crystal	space group	system	functional	calculated direct band gap [eV]	lab value
calcite-type GaBO3	R-3c	on the r2SCAN structure	G0W0@r2SCAN, plus r2SCAN's shift by spin-orbit coupling	7.27	-
Mg₇Si₄O₁₄(OH)₂	C2, No. 5	-	r2SCANh	6.35	-
rock-salt PbSe	Fm-3m	on the r2SCAN+rVV10 structure	HSE06	0.72	smallest direct gap 0.29 eV (rocksalt, 300 K)
InSb2Se4Br	C2/m	on the r2SCAN+rVV10 structure	mTASK	1.92	band gap 1.35 eV (UV-vis diffuse reflectance)
K₃CdB₅O₁₀	P2₁/c, No. 14	-	r2SCANh	5.47	-
CsOH	Cmc21	-	HSE06	5.26	-
ThO₂	Fm3̄m, No. 225	at the r2SCAN geometry	PBE0	6.96	band gap 5.75 eV
EuCdGeS₄	Ama2, No. 40	at the r2SCAN geometry	LC-ωPBE	7.18	band gap 2.5 eV (orthorhombic)
natrotantite (Na₂Ta₄O₁₁)	-	-	PBE0	5.96	smallest direct gap 4.5 eV (powder, UV-vis diffuse reflectance)
hexagonal Na3Sb	P63/mmc	on the r2SCAN+rVV10 structure	evGW0	1.60	band gap 1.1 eV (α)
KInS2	C2/c	on the r2SCAN+rVV10 structure	G0W0@r2SCAN, plus r2SCAN's shift by spin-orbit coupling	3.90	-
ilmenite NaBiO3	R-3	-	r2SCAN0	3.97	-